First-principles data

When a (100) slab of tetragonal lanthanum copper oxyselenide (space group No. 129) (6.0 Å slab) is calculated with HSE06 hybrid DFT, the computed band gap is 1.9 eV. In experiments on bulk LaCuOSe (P4/nmm), the band gap is 2.8 eV (powder, diffuse reflectance absorption edge).